{"formula": "beta1-Cu3Al", "sg": "Fm-3m", "xc": "MACE-MPA-0 (machine-learned potential)", "volume [Å³/atom]": 12.5}
{"formula": "ordered In0.375Ga0.625N", "sg": "P3m1", "xc": "r2SCAN", "volume [Å³/atom]": 12.9}
{"formula": "Nb4C2SeSTe2", "sg": "Cm", "case": "+1% isotropic strain within the (100) plane", "xc": "HSE06+D3(BJ)", "volume [Å³/atom]": 16.9}
{"formula": "MgCoMn3O8", "sg": "P6_3mc", "xc": "PBEsol", "remark": "not the ground state", "volume [Å³/atom]": 10.0}
{"formula": "Ba3MoO6", "sg": "R-3", "xc": "r2SCAN", "volume [Å³/atom]": 18.4}
{"formula": "Nb5RuCN5", "sg": "P3m1", "xc": "r2SCAN", "volume [Å³/atom]": 10.9}
{"formula": "L12 PtPd3", "sg": "Pm-3m", "xc": "PET-OMat-S (machine-learned potential)", "volume [Å³/atom]": 15.3}
{"formula": "SrMgAuSi2", "sg": "I-4m2", "xc": "r2SCAN", "volume [Å³/atom]": 20.5}
{"formula": "BaCa2P2", "sg": "P-3m1", "case": "uniaxially strained by -1.5% along [11-20]", "xc": "MACE-MPA-0 (machine-learned potential)", "volume [Å³/atom]": 30.4}
{"formula": "ScCd3AlO6", "sg": "R3m", "case": "under 16 GPa pressure", "xc": "HSE06", "volume [Å³/atom]": 12.1}
{"formula": "ScSiSe3", "sg": "R-3", "xc": "rVV10", "volume [Å³/atom]": 24.8}
{"formula": "Lu2ZrN2", "sg": "R-3m", "xc": "HSE06+D3(BJ)", "volume [Å³/atom]": 15.3}
{"formula": "Li3Co4Ni2Ge3", "sg": "Imm2", "xc": "PET-OMat-S (machine-learned potential)", "volume [Å³/atom]": 11.1}
{"formula": "Au2Cu3", "sg": "I4/mmm", "case": "under 3 GPa pressure", "xc": "r2SCAN", "volume [Å³/atom]": 13.7}
{"formula": "GaAl2N3", "sg": "Immm", "xc": "PBEsol", "volume [Å³/atom]": 8.7}
{"formula": "zinc telluride", "sg": "P4_2/mnm", "expt.": "ZnTe (F-43m): volume 28.08 Å³/atom (diffraction)", "xc": "rev-vdW-DF2", "volume [Å³/atom]": 31.1}
{"formula": "GaBiCl6", "sg": "P312", "xc": "rVV10", "volume [Å³/atom]": 27.8}
{"formula": "BaYNO", "sg": "P4/mmm", "xc": "BLYP", "volume [Å³/atom]": 19.2}
{"formula": "geikielite (magnesium titanate)", "sg": "R-3", "case": "uniaxially strained by -4.5% along [0001]", "expt.": "unstrained MgTiO3 (R-3): volume 10.26 Å³/atom (diffraction)", "xc": "PBEsol", "volume [Å³/atom]": 9.9}
{"formula": "Sn7Ge3PbSi", "sg": "P3m1", "case": "under 4.5 GPa pressure", "xc": "LDA", "volume [Å³/atom]": 27.1}
{"formula": "antiperovskite Sr3SnO", "sg": "Pm-3m", "xc": "PBEsol", "volume [Å³/atom]": 26.5}
{"formula": "NbRuC", "sg": "P3m1", "xc": "r2SCAN", "volume [Å³/atom]": 12.9}
{"formula": "ScTiNO2", "sg": "I2_12_12_1", "xc": "rVV10", "volume [Å³/atom]": 11.1}
{"formula": "CuAg2In", "sg": "I4/mmm", "xc": "TM", "volume [Å³/atom]": 16.4}